DFT results

* Sr3Zr2PbO9 [P4/mmm]: GGA-PBE theoretical smallest direct gap 1.513 eV
* ordered CdSe0.25S0.25Te0.5 [Pm], -2.4% biaxial strain in the (001) plane: LAK theoretical smallest direct gap 0.698 eV
* TiO2 [P3_221]: GW (G0W0@PBE) theoretical smallest direct gap 5.712 eV [expt.: TiO2 (anatase, I41/amd): smallest direct gap = 3.98 eV (experiment quoted from earlier work)]
* KSrCO3F [P-6m2], +4.5% uniaxial strain along [0001]: GW (G0W0@PBE) theoretical smallest direct gap 6.664 eV [expt.: unstrained KSrCO3F (P-6m2): optical gap = 6.36 eV (single crystal, UV transmission cut-off wavelength)]
* Cd4Zn2SSe5 [P3m1], -1.5% biaxial strain in the (0001) plane: HSE06@PBE theoretical smallest direct gap 1.454 eV
* ZnSnO2 [P4mm], at 4 GPa: GGA-PBE theoretical smallest direct gap 1.443 eV
* cubic BSb: GGA-PBEsol theoretical smallest direct gap 2.500 eV
* hexagonal CdH2O2: HSE theoretical smallest direct gap 3.592 eV
* TlCl [Pm-3m]: PBE0 theoretical smallest direct gap 3.230 eV [expt.: smallest direct gap = 3.41 eV (CsCl structure, 4.2 K, X6+ to X6-)]
* ordered Mg0.25Cd0.75O [Amm2]: HSE theoretical smallest direct gap 1.701 eV
* GePH6F, ultrathin sheet: PBE+D2 theoretical smallest direct gap 4.471 eV
* CuAu-ordered GaP0.5As0.5 [P-4m2]: HSE theoretical smallest direct gap 1.722 eV [expt.: GaP0.5As0.5 (alloy, F-43m): smallest direct gap = 2.04 eV (polycrystal, 1e+17 carriers per cm³, 300 K, electroreflectance)]